First-principles data

According to r²SCAN, Sc$_{5}$Ge$_{2}$S$_{3}$ (I4/mmm) has a V/N of 19.1 Å3/atom.
According to r2SCAN+rVV10, GaKSe$_{2}$ (I4/mcm) has a V/N of 25.6 Å3/atom.
At the r²SCAN level, filled beta-Mn-type Pt$_{2}$Mo$_{3}$N shows a V/N of 13.4 Å3/atom.
According to r²SCAN, TlNaF$_{4}$ (P6$_{3}$mc) has a V/N of 13.6 Å3/atom.
At the r²SCAN level, Sc$_{2}$La$_{2}$Sr$_{2}$GeSiO$_{12}$ (R3) shows a V/N of 11.8 Å3/atom.
According to r²SCAN, W$_{2}$TiC$_{3}$ (P6$_{3}$/mmc) has a V/N of 10.2 Å3/atom.
In the lab, MgS (Fm-3m) shows a volume of 17.61 Å³/atom (diffraction). According to r2SCAN+rVV10, B1 MgS has a V/N of 17.5 Å3/atom.
According to r2SCAN+rVV10, CsAgSn (P4/nmm) has a V/N of 35.1 Å3/atom.
According to r²SCAN, Dy$_{2}$NaRbO$_{4}$ (R$\bar{3}$m) has a V/N of 15.4 Å3/atom.
According to r2SCANh, V$_{5}$Cr$_{2}$Al$_{4}$GaO$_{18}$ (P$\bar{1}$) has a V/N of 9.4 Å3/atom.
According to r²SCAN, RuTa$_{3}$ (Fm$\bar{3}$m) has a V/N of 16.6 Å3/atom.
According to DFT-LDA, KAg2Au3 (Cmmm) has a V/N of 20.1 Å3/atom.